tetragonal KLaTiO₄ (potassium lanthanum titanium oxide) (space group P4/nmm) (gap: HSE06) was studied in the Bethe-Salpeter equation (on r²SCAN's bands), where its lowest singlet exciton binding energy from the Bethe–Salpeter equation equals 0.549 eV, its energy of the first bright exciton relative to the lowest singlet exciton equals 96 meV, its energy difference ΔE between the first non-dark singlet state and the lowest singlet state equals 96 meV, its total oscillator strength density of the lowest-lying bright exciton equals 0.91 per nm³, its oscillator strength of the first bright exciton along its strongest polarization direction equals 1.4 per nm³ and its singlet–triplet energy gap ΔEST equals 7.6 meV.
Within r2SCAN, orthorhombic Tb₃Ir₃Ga₈ intermetallic (space group Immm) (remark: 4f moments left out) is found to have a net magnetic moment μ of 0.00 Bohr magnetons per atom.
Within r2SCAN, orthorhombic ZnCd₂Te₂Se (space group Imm2) is found to have a modulus of rigidity (G) of 17 GPa and a Young's modulus E of 46 GPa.
orthorhombic BaSi2 (space group Pnma) was studied in the study of doping limits (r²SCAN, against HSE06's band edges), where its EC − EF at the n-type doping limit equals -0.62 eV.
Within HSE06, orthorhombic SrInP (strontium indium phosphide) (space group Pnma) is found to have a calculated band-gap energy of 0.00 eV.
The (111) surface of ThTaC2 (space group Pnma) was studied in r2SCAN, where its surface energy σ equals 2.10 J/m^2.
Within HSE06, trigonal Na₂Sn₄O₉ (sodium tin oxide) (space group P3̄c1) is found to have a net magnetic moment μ of 0.00 Bohr magnetons per atom.
thortveitite-type Mg2As2O7 (space group C2/m) was studied in r²SCAN+U, where its Wulff shape elongation equals 1.384, its flatness of the equilibrium crystal shape equals 1.29, its fraction of the Wulff shape covered by the predominant {hkl} family equals 57 %, its ⟨γ⟩_Wulff equals 0.75 J/m^2, its energy of formation for a particle 5 nanometres in size equals -2.066 eV atom⁻¹ and its sphericity of the Wulff shape equals 0.87.
monoclinic Sc₂NiGe (scandium nickel germanide) (space group P2₁/m) was studied in r²SCAN+rVV10, where its modulus of rigidity (G) equals 58 GPa and its Young's modulus E equals 146 GPa.
Within the study of a defect (r²SCAN+rVV10, against HSE06's band edges), Ge on Sb's site in wurtzite InSb (space group P63mc) is found to have a defect formation energy at mid-gap under the most favorable growth conditions of 0.34 eV.
orthorhombic Ho₆Cu₂Al intermetallic (space group Immm) was studied in r2SCAN, where its V/N equals 25.0 A^3/atom.
tetragonal PtSi₁₅C₁₆ (space group I4̄2m) was studied in HSE06, where its calculated band-gap energy equals 0.72 eV.
Within r2SCAN, Ba2PtCu (space group R3m) is found to have a V/N of 37.0 A^3/atom.
Within r²SCAN+rVV10, monoclinic PdAg₂Sn₄ intermetallic (space group C2/m) is found to have a formation energy from the elements of -0.07 eV atom⁻¹.
Experimentally, SnSrO3 (Pnma) has a volume of 13.07 Å³/atom (diffraction). Within r2SCAN, perovskite SnSrO₃ (space group Pnma) is found to have a V/N of 13.3 A^3/atom.
Within HSE06, La8GaAl7O24 (space group R-3) (remark: without LO-TO splitting) is found to have a highest-frequency Γ mode without LO–TO splitting of 770 cm⁻¹.
orthorhombic EuBr₃ (europium bromide) (space group Cmcm) was studied in r²SCAN+rVV10 (remark: the magnetic order is undecided), where its highest magnetic moment on any atom equals 6.36 Bohr magnetons, its magnetization equals 0.60 T, its magnitude of the spin polarisation P at the Fermi energy equals 86 % and its min(E_non-FM) − EFM equals 2 meV per magnetic atom.
Within a search for surface states (r²SCAN+rVV10), orthorhombic Cu₂BaSe₂ (remark: may differ on a face or cut of like energy) is found to have a calculated intrusion of empty surface bands into the bulk gap of 0.00 eV, a calculated in-gap extent of occupied surface states above the bulk VBM of 0.00 eV and a calculated portion of the bandgap spanned by surface states of 0.00 eV.
monoclinic YCu₂Te₃ (yttrium copper telluride) (space group C2/m) was studied in PBEsol, where its modulus of rigidity (G) equals 13 GPa and its Young's modulus E equals 34 GPa.
RaSn3O4 (space group P-62c) was studied in r2SCAN, where its net magnetic moment μ equals 0.00 Bohr magnetons per atom.
Within derived from HSE06, and from the study of self-trapping (r²SCAN+rVV10, with the carrier's self-interaction removed), with any spin-orbit correction, Tl2SeO4 (space group Pnma) is found to have a calculated bandgap with any SOC correction, minus the depth of the hole polaron level of 2.05 eV.
Within r2SCAN, a neutral vacant In site in tetragonal InSn₂Br₅ (indium tin bromide) (space group I4/mcm) is found to have a total magnetic moment difference (cell with one vacancy minus perfect cell) of 0.00 Bohr magnetons.
Within r²SCAN, at 300 K with vibrations, monoclinic Sc₂Ti₂O₇ (scandium titanium oxide) (space group C2/m) is found to have a V(300 K) from r2SCAN with phonon contributions of 13.17 A^3/atom.
Within the study of adsorption in HSE06 (starting from r²SCAN's structures), a (211)-oriented surface of tetragonal Ni₂B (nickel boride) (space group I4/mcm) is found to have a carbon adsorption energy calculated with the HSE06 hybrid functional of 2.319 eV, a CH₃ adsorption energy (HSE06) of 0.32 eV and a difference in adsorption energy (C minus CH₃) at the HSE06 level of 2.00 eV.
Within r2SCAN, tetragonal Co₂BeSi (cobalt beryllium silicide) (space group P4/mmm) is found to have a calculated band-gap energy of 0.00 eV.
Within r2SCAN, monoclinic SrGa₂O₄ (strontium gallium oxide) (space group P2₁/c) is found to have a crystal density of 4.81 g/cm³, an E_hull (compound itself excluded from the hull) of -17 meV/atom and an atomisation energy per atom of 5.15 eV atom⁻¹.
Within r2SCAN, Er2Ni5B4 (space group C2/m) (remark: 4f moments left out) is found to have a net magnetic moment μ of 0.00 Bohr magnetons per atom.
Within r2SCAN, Mg3CuGa3 (space group Imm2) is found to have a net magnetic moment μ of 0.00 Bohr magnetons per atom.
Within RPBE, a (101̄1)-oriented surface of AlB2-type MnB₂ is found to have a ΔE_H (RPBE) of -0.27 eV, a ΔE_ads(OH) at the RPBE level of -0.56 eV and a difference in adsorption energy (H minus OH) calculated with the RPBE functional of 0.29 eV.
A neutral vacant Zr site in vacancy-ordered double perovskite ZrTl₂Cl₆ (space group Fm3̄m) was studied in r²SCAN+rVV10, where its total magnetic moment difference (cell with one vacancy minus perfect cell) equals 0.00 Bohr magnetons.
Within r2SCAN, Sm-type Gd is found to have a formation energy from the elements of 0.02 eV atom⁻¹.
orthorhombic LaIn₅ intermetallic (space group Immm) was studied in r2SCAN, where its net magnetic moment μ equals 0.00 Bohr magnetons per atom.